Simulation summary

Crystal; Symmetry; Case; Functional; Remark; Result; experiment
zircon-type VHoO4; -; -; DFT-r2SCAN; -; bulk elastic modulus 148 GPa; bulk modulus = 143 GPa (powder, high-pressure X-ray diffraction in argon)
Ru2Sr2O7; Ima2, No. 46; -; DFT-r2SCAN; -; total magnetic moment per atom 0.00 μB per atom; -
Sn2Fe; I4/mcm, No. 140; -; DFT-r2SCAN; -; "maximum local magnetic moment 2.50 μ_B; saturation magnetization 0.00 T; abs(P(E_F)) 0.00 %; energetic preference for ferromagnetism over the lowest-lying alternative ordering -63 meV per magnetic atom"; ordered moment = 1.6 μB (tetragonal, for Fe, neutron diffraction)
MoHfO5; P-1, No. 2; -; r2SCAN+rVV10; -; mean atomic volume 12.0 Å³/atom; -
RhV8; I4/mmm, No. 139; -; DFT-r2SCAN; -; ΔE_f -0.19 eV atom⁻¹; -
Ga2InMnTi4; Pmmm, No. 47; -; DFT-r2SCAN; -; total magnetic moment per atom 0.00 μB per atom; -
MnCaGe; P4/nmm, No. 129; -; DFT-r2SCAN; -; total magnetic moment per atom 0.00 μB per atom; -
D019 Mn3Ge; -; -; DFT (LDA); -; "magnetization allowing for noncollinear spins 0.00 T; E_FM − E_min (minimum over collinear and non-collinear orders) 135 meV per magnetic atom"; -
BiSc2; P4/nmm, No. 129; -; r2SCAN+rVV10; the magnetic order is undecided; total magnetic moment per atom 0.15 μB per atom; -
V3Mn5NiGa3; I-4m2; -; DFT-r2SCAN; -; "maximum local magnetic moment 3.33 μ_B; saturation magnetization 0.72 T; abs(P(E_F)) 11 %"; -
TiPd3Si3; Cmcm; -; PET-MAD, harmonic, on a structure that the potential relaxed and DFT didn't; -; "MLIP-predicted lowest ω_opt(Γ) (< 0 if imaginary) 86 cm-1; maximum phonon frequency at Γ from a machine-learned interatomic potential (no NAC) 504 cm-1; MLIP-predicted frequency of the softest cell-doubling mode (negative for an unstable mode) 50 cm-1; wavenumber of the largest imaginary mode from a machine-learned force field (written as negative, 0 if absent) 0 cm-1; maximum phonon frequency (machine-learning potential) 504 cm-1; average vibrational frequency calculated with a machine-learned force field 214 cm-1"; -
Al4GeO8; P-4m2, No. 115; -; DFT-HSE06; -; "calculated minimum direct band gap 5.81 eV; crystal density 4.27 g cm⁻³; E_hull (compound itself excluded from the hull) 24 meV per atom"; Al4GeO8 (phase not stated): density = 3.63 g/cm³
Rh3B2; C2/m, No. 12; spin-restricted; DFT-r2SCAN; -; calculated electronic band gap 0.00 eV; -
SbI5Cl4; P1, No. 1; -; optB86b-vdW; -; "interchain binding energy 110 meV/Å; single-chain energy per unit length above the bulk ground state 130 meV/Å"; -
Zn2As2O7; C2/m, No. 12; -; DFT-HSE06; -; calculated electronic band gap 4.17 eV; -
VCuLiF7; C2/c, No. 15; -; r2SCAN+U; -; ΔE_f -2.69 eV atom⁻¹; -
SbSiSe4; C2/m, No. 12; -; PET-MAD, harmonic, on a structure that the potential relaxed and DFT didn't; -; "MLIP-predicted lowest ω_opt(Γ) (< 0 if imaginary) 26 cm-1; maximum phonon frequency at Γ from a machine-learned interatomic potential (no NAC) 474 cm-1; MLIP-predicted frequency of the softest cell-doubling mode (negative for an unstable mode) 8 cm-1; wavenumber of the largest imaginary mode from a machine-learned force field (written as negative, 0 if absent) 0 cm-1; maximum phonon frequency (machine-learning potential) 475 cm-1; average vibrational frequency calculated with a machine-learned force field 164 cm-1"; -
KSbTe2; C2/c; -; an optimally tuned hybrid (PBE-based, with a spin-orbit correction); -; calculated E_g^dir − E_g (optimally tuned hybrid) 0.06 eV; -
LaSi3As5; P-1; -; r2SCAN+rVV10; -; total magnetic moment per atom 0.00 μB per atom; -
La3V4Fe3; P63/mmc; -; DFT-r2SCAN; -; total magnetic moment per atom 0.23 μB per atom; -
Hf2GaLaO6; Pmc21, No. 26; -; DFT-r2SCAN; -; mean atomic volume 13.6 Å³/atom; -
TaSr4P; P-3m1, No. 164; -; DFT-r2SCAN; -; "maximum local magnetic moment 0.13 μ_B; saturation magnetization 0.04 T; abs(P(E_F)) 10 %"; -
ζ-V4C3; -; -; DFT-r2SCAN; -; ΔE_f -0.58 eV atom⁻¹; -
NaTlRhMo2O15P3; P21/m, No. 11; -; r2SCAN+U; -; "crystal density 4.70 g cm⁻³; E_hull (compound itself excluded from the hull) 39 meV per atom"; -
Fe2NaCl8; C2/m, No. 12; -; derived from the RPA on the spins' coupling (on r2SCAN+U's orbitals); too small to rank the orders; ΔE_RPA = E(FM) − E(lowest antiparallel order) 2 meV per magnetic atom; -
HfCo2ZnO6; C2/m, No. 12; -; r2SCAN+U; -; calculated minimum direct band gap 1.12 eV; -
Co3NbP2; Pm, No. 6; -; r2SCAN+rVV10; -; "maximum local magnetic moment 1.45 μ_B; saturation magnetization 0.39 T; abs(P(E_F)) 64 %; energetic preference for ferromagnetism over the lowest-lying alternative ordering 6 meV per magnetic atom"; -
Al3Co2Si; P4/nmm, No. 129; -; DFT-r2SCAN; -; "modulus of elasticity in shear 24 GPa; Young's modulus of elasticity 68 GPa"; -
Fe2N; Pbcn; -; DFT-PBEsol; -; "maximum local magnetic moment 1.40 μ_B; saturation magnetization 0.00 T; abs(P(E_F)) 0.00 %; energetic preference for ferromagnetism over the lowest-lying alternative ordering -5 meV per magnetic atom"; ordered moment = 0.06 μB (for Fe, average moment per Fe), saturation moment per atom = 0.033 μB (ζ, 0 K)
LuMn4Si2; P42/mnm; (210) surface; DFT-r2SCAN; -; surface energy per unit area 1.79 J m⁻²; -
GaGeCO6; P1, No. 1; -; r2SCAN+rVV10; -; total magnetic moment per atom 0.00 μB per atom; -
Mn2RhPt; I4/mmm; (112) surface; DFT-r2SCAN; -; surface energy per unit area 1.92 J m⁻²; -